{"formula": "PtI₂Br₂", "sg": "Cmmm", "xc": "HSE06 hybrid DFT", "computed least direct gap [eV]": 1.12}
{"formula": "Au₃RbTe₂", "sg": "P3̄m1", "xc": "HSE06 hybrid DFT", "computed least direct gap [eV]": 2.69}
{"formula": "BeRb₄P₂", "sg": "R3̄m", "xc": "r2SCAN+rVV10, Reuss's bound at 300 K", "Reuss bulk modulus at 300 K by r2SCAN with dispersion forces [GPa]": 16}
{"formula": "Mg₇Sr₂As₆", "sg": "P2/m", "xc": "r2SCAN+rVV10", "magnetic moment [μB/atom]": 0.00}
{"formula": "MoHf₂Li₁₀N₈", "sg": "P2₁/m", "xc": "HSE06 hybrid DFT", "density [g/cm³]": 5.09}
{"formula": "TlAs₂O₆", "sg": "P3̄1m", "xc": "r2SCAN meta-GGA", "volume [Å³/atom]": 12.3}
{"formula": "TiCaLi₂O₄", "sg": "Pmn2₁", "xc": "r2SCAN, static, by perturbation theory", "powder-averaged static d [pm/V]": 2.39, "largest static d for like polarisations [pm/V]": 3.38}
{"formula": "Co₂SrBP", "sg": "I4mm", "xc": "r2SCAN+rVV10", "magnetic moment [μB/atom]": 0.00}
{"formula": "BaPb3Se4", "sg": "I4/mmm", "xc": "HSE06 hybrid DFT", "computed least direct gap [eV]": 1.28}
{"formula": "Hf2Nb3H3", "sg": "P4/nmm", "xc": "r2SCAN meta-GGA", "computed band gap [eV]": 0.00}
{"formula": "TiNdO₂N", "sg": "P2₁2₁2₁", "xc": "r2SCAN meta-GGA", "electronic permittivity": 7.13, "lowest optical vibration [cm⁻¹]": 91, "highest vibration at Γ, with the longitudinal shift [cm⁻¹]": 899, "largest principal refractive index": 2.83, "largest principal Born charge of Ti [e]": 6.86}
{"formula": "lutetium oxyiodide", "sg": "P4/nmm", "xc": "r2SCAN+D4, averaged at 300 K", "mean hole mass [mₑ]": 0.67}
{"formula": "h-BN", "sg": "P63/mmc", "xc": "r2SCAN, of the electrons alone", "birefringence": 0.466, "refractive index": 1.969, "experiment": "size of the birefringence 0.9 (hexagonal layered (hBN), single crystal, at 250 nm, optically negative, imaging spectroscopic ellipsometry), refractive index 1.952 (3-coordinated, at 589 nm, mean over crystal directions)"}
{"formula": "Rb3Na5Ti4O12", "sg": "Cm", "xc": "r2SCAN+rVV10", "volume [Å³/atom]": 14.3}
{"formula": "Li₂BeC₂N₄", "sg": "Ccce", "xc": "HSE06 hybrid DFT", "remark": "without LO-TO splitting", "highest zone-center phonon [cm-1]": 2132}
{"formula": "SnZr₂B₂", "sg": "P6̄m2", "xc": "a learned potential, Reuss's bound at 300 K, on a structure that the potential relaxed and DFT didn't", "Reuss bulk modulus at 300 K by a learned potential [GPa]": 158.8}
{"formula": "UCuLi₂O₄", "sg": "I4̄m2", "xc": "r2SCAN+U", "largest atomic moment [μB]": 0.87, "magnetisation [T]": 0.00, "lead of parallel spins over the best other order [meV per magnetic atom]": -1.6}
{"formula": "lithium hexahydridoplatinate(IV)", "sg": "Fm3̄m", "xc": "r2SCAN meta-GGA", "volume [Å³/atom]": 8.3}
{"formula": "Ga₃Cu₂Ru", "sg": "Cmmm", "xc": "DFT (PBE)", "volume [Å³/atom]": 16.3}
{"formula": "Tl₂AcSr", "sg": "Fm3̄m", "xc": "DFT (PBE)", "volume [Å³/atom]": 35.2}
{"formula": "Tc₃NaO₉", "sg": "P3̄m1", "xc": "r2SCAN, from the Fermi surface", "mean plasma frequency [eV]": 5.31}
{"formula": "beta-platinum dioxide", "case": "temperature: 600, doping: 21", "xc": "r2SCAN meta-GGA", "peak power factor with holes at 600 K for 10 fs [μW/(cm K²)]": 83.6, "peak power factor with holes at 600 K for 10 fs along the best axis [μW/(cm K²)]": 111.1, "ratio of the best axis's peak power factor with holes at 600 K to the worst axis's at that doping": 1.7, "two-signed Seebeck coefficient at 600 K [μV/K]": 125}
{"formula": "yttrium orthoaluminate", "sg": "P6₃cm", "xc": "r2SCAN meta-GGA", "formation energy [eV/atom]": -3.54, "experiment": "YAlO3 (perovskite, Pnma): formation enthalpy -1813.4 kJ/mol (298 K)"}
{"formula": "SbTeO₃F", "sg": "P2₁", "xc": "r2SCAN+D4", "remark": "without LO-TO splitting", "highest zone-center phonon [cm-1]": 786}